Calculated properties

compound & space group & system & method & remark & result & experimental value \\
\hline
CoNiSn8 & C222 & - & DFT-PBE & doubtful: it includes the strain energy of another functional's geometry & energy of formation -0.05 eV/atom & - \\
Co1 Ni1 Si4 & #123 & (001)-plane biaxial strain: -2% & DFT-PBEsol & without LO-TO splitting & top optical phonon 427 cm-1 & - \\
TaWSe3Te & P3m1 & - & rev-vdW-DF2 & - & lattice constant a 3.427 Å; lattice constant c 13.29 Å; density 8.960 g/cm³; mean distance to the nearest neighbour 2.610 Å; shortest distance from Se to its first shell of neighbours 2.571 Å; longest distance from Se to its first shell of neighbours 2.580 Å & - \\
ordered GaTe0.5Se0.25S0.25 & #156 & - & PBE+D3(BJ) & - & energy of formation -0.44 eV/atom & - \\
C2 Si1 Ta1 & #156 & - & DFT-PBEsol & - & energy of formation 0.06 eV/atom & - \\
ordered In0.625Ga0.375P0.375Sb0.625 & #6 & biaxially strained by +2.4% in the (100) plane, cell otherwise fixed & PET-OMAD-S (machine-learned potential) & - & energy relative to the unstrained cell 11.42 meV/atom; mean in-plane stress, positive in tension 2.518 GPa & - \\
Cd1 Hg2 Te3 & #156 & - & DFT-HSE06 & doubtful: differences from other cells or methods may come from unequal k-meshes, smearings or other settings & calculated smallest direct gap 0.366 eV & - \\
YInAlN3 & P21 & - & MACE-MPA-0 (machine-learned potential) & - & shear modulus (Hill average) 50.69 GPa; Young's modulus (Hill average) 134.1 GPa & - \\
monoclinic CsH2PO4 & #11 & (001)-plane biaxial strain: -0.75% & HSE06@PBE & - & calculated smallest direct gap 7.017 eV & - \\
Tl2BC2 & I4/mmm & - & DFT-PBEsol & without LO-TO splitting & top optical phonon 1429 cm-1 & - \\
ordered W0.75Mo0.25Se2 & #44 & (010)-plane biaxial strain: -4.5% & PBE+D3(BJ) & - & calculated band gap 0.73 eV & - \\
Cr3 Cu1 O8 Sc1 & #186 & - & PBE+U & - & net moment 0.46 μB/atom & - \\
CsCl-type YCu & - & - & WC & - & density of states within about 0.2 eV of the Fermi level 0.580 states/eV per atom; mean Fermi velocity 5.843 10⁵ m/s & - \\
Ni1 Pt1 Si2 & #26 & - & DFT-r2SCAN & - & density of states at the Fermi level 0.214 states/eV per atom & - \\
Nb1 Pt1 Te4 & #12 & - & DFT-r2SCAN & - & calculated band gap 0.00 eV & - \\
WMoTe4 & - & sheet, +0.8% biaxial strain in its plane & DFT (LDA) & - & lowest optical phonon at the zone centre (negative if imaginary) 73.53 cm⁻¹ & - \\
ordered Ga0.75Al0.25P0.875As0.125 & #156 & - & DFT-PBEsol & - & hole mass (harmonic mean over directions) 0.321 m_e & - \\
Be12Ta & I4/mmm & +3% biaxial strain in the (100) plane & CHGNet 0.3.0 (machine-learned potential) & - & energy relative to the unstrained cell 8.406 meV/atom; mean in-plane stress, positive in tension 5.062 GPa & - \\
KTiH3 & Pm-3m & on the lattice of KVH3 & DFT-PBE & - & net moment 0.00 μB/atom & - \\
ordered In0.5Ga0.5Se & #160 & P = 2 GPa & rVV10 & - & volume 26.5 Å³/atom & - \\
ordered W0.5Mo0.5N & #12 & uniaxially strained by -0.5% along [010] & DFT-PBE & - & energy relative to the unstrained cell 0.480 meV/atom; uniaxial stress, positive in tension -2.544 GPa & - \\
Pb2ScNbO6 & P4/mmm & on the lattice of Ca2ScNbO6 & DFT-PBE & - & calculated smallest direct gap 1.399 eV & unstrained Pb2ScNbO6 (alloy, Pm-3m): band gap 3.2 eV (optical absorption edge) \\
C1 Si3 & #156 & uniaxially strained by +2.4% along [0001] & DFT-PBE & doubtful & energy relative to the unstrained cell 7.019 meV/atom & - \\
ordered MoS1.5Se0.25Te0.25 & #156 & - & MACE-MPA-0 (machine-learned potential) & doubtful: it includes the strain energy of another functional's geometry & energy of formation -0.71 eV/atom & - \\